We ran PBE on HgSbO2 (R-3m) (remark: doubtful) and found that its mean atomic volume is 22.6 Å³ per atom. When B2 RbCl (+2.4% biaxial strain in the (110) plane) is calculated with rSCAN, the mean atomic volume is 30.9 Å³ per atom. In the lab, unstrained RbCl (Fm-3m) shows a volume of 35.63 Å³/atom (diffraction).